DFT results

crystal  symmetry  system  method  remark  result  measured
Sn3Ge5  R3m  -  MACE-MPA-0 (machine-learned potential)  -  ΔE_f 0.07 eV per atom  -
ErCoC  P4_2/mmc  +1.6% strain applied along the [100] axis  PBEsol  -  electronic DOS in a window of about ±0.2 eV centered on the Fermi energy 1.941 states/eV per atom; electron spin polarization in an energy window around E_F -76.48 %; maximum local spin moment 2.669 μB; E_strained − E_unstrained 3.689 meV atom⁻¹; uniaxial tensile stress (negative in compression) 5.147 GPa  -
Mg3CdF8  Cmmm  -1.5% biaxial strain in the (100) plane  PBEsol  -  cell parameter a 6.738 angstrom; b-axis length 6.668 angstrom; cell parameter along the c axis 6.254 angstrom; density ρ 3.987 g/cm3; nearest-neighbor distance averaged over all atoms 2.001 angstrom; shortest bond length from Mg to its first coordination sphere 1.976 angstrom  -
CSe2 (carbon diselenide)  P4_2/mnm  under 4.5 GPa pressure  LDA  without LO-TO splitting  highest-frequency Γ mode without LO–TO splitting 1298 1/cm  -
SrBi2S4  R3m  ordered R3m structure with 20% unlike-atom pairs  rev-vdW-DF2  -  computed energy gap 0.00 eV  -
Hf2TiBi  Cmcm  -  PET-MAD-S 1.6 (machine-learned potential)  -  G_Hill 28.78 GPa; Hill Young's modulus E_H 77.42 GPa; ν_H 0.345; isotropic aggregate V_P 3.271 km/s; polycrystalline shear wave velocity 1.591 km/s; Debye temperature (elastic) 188.8 K  -
H5NCl2  Imm2  -  rev-vdW-DF2  -  ΔE_f -0.62 eV per atom  -
Mg3Cd2HgTe6  Cm  -3% strain applied along the [100] axis  r2SCAN  -  computed lowest direct bandgap 1.341 eV  -
CsCuAs  C2/m  (100) biaxial strain, ε = -0.5%  r2SCAN  -  volume per atom 31.2 Å³/atom  -
La2Er2In2O  I4/mmm  -  SevenNet-l3i5 (machine-learned potential)  -  ΔE_f -1.21 eV per atom  -
Zr2PdSi2  Immm  under 6 GPa pressure  PBEsol+DMFT  -  largest local d moment surviving at long times in the paramagnet 0.018 μB; maximum instantaneous local moment of a d shell 0.798 μB; effective mass enhancement 1.005  -
W3GaC2  P6_3/mmc  under biaxial strain of -2.4% in the (0001) plane, other dimensions fixed  HSE06  -  electronic DOS in a window of about ±0.4 eV centered on the Fermi energy 0.480 states/eV per atom  -
C10H20MgO12  P-1  under 1 GPa pressure  HSE06+D3(BJ)  -  volume per atom 8.1 Å³/atom  C10H20MgO12 (P-1) at ambient pressure: volume 8.84 Å³/atom (296 K, diffraction)
zinc-blende indium phosphide  F-43m  strained +2.25% in shear between [001] and [110]  TASK  -  m_h* (harmonic average over directions) 0.234 m_0  unstrained InP (sphalerite, F-43m): hole mass 0.4 m_e
CuCdGaS3  Cm  ordered P1 structure with 57% unlike-atom pairs  r2SCAN+D3(BJ)  -  ΔE_f -0.75 eV per atom  -
Ti2NbN3  Immm  under biaxial strain of -3% in the (010) plane, other dimensions fixed  PBEsol  -  electronic DOS in a window of about ±0.2 eV centered on the Fermi energy 0.397 states/eV per atom; E_strained − E_unstrained 49.94 meV atom⁻¹; ⟨σ_∥⟩ (tension positive) -29.50 GPa  -
ZrVSe4  P2/m  -  PET-OMat-S (machine-learned potential)  doubtful: it includes the strain energy of another functional's geometry  ΔE_f -0.96 eV per atom  -
Ba4Mg3Zn  P4/mmm  -  PBEsol  -  electronic DOS in a window of about ±0.2 eV centered on the Fermi energy 0.828 states/eV per atom  -
Si2CN4  Aea2  +0.5% strain applied along the [010] axis  GFN1-xTB (tight binding)  doubtful  m_h* (harmonic average over directions) 2.682 m_0  -
Sr2Rh4NiP3  P-4m2  -  PBEsol  -  volume per atom 16.4 Å³/atom  -
Ga4AlP3As2  Imm2  -  PBEsol  -  volume per atom 21.2 Å³/atom  -
In2AlP2As  P3m1  (0001) biaxial strain, ε = +1.6%  GFN1-xTB (tight binding)  -  E_strained − E_unstrained 4.281 meV atom⁻¹; ⟨σ_∥⟩ (tension positive) 1.702 GPa  -
SrSiVBiO8  P3  -  LC-ωPBE  -  computed energy gap 8.13 eV  -
Fe10SnGe  C2/m  -  r2SCAN  -  computed energy gap 0.00 eV  -